Calculated properties

formula, system, observed, theory, remark, V/N [Å³/atom]
cubic double perovskite OsCaBa₂O₆, ε_biax = -1% in the (111) plane, unstrained OsCaBa2O6 (Fm-3m): volume = 14.60 Å³/atom (diffraction), PET-OMat-S (machine-learned potential), not the ground state, 15.0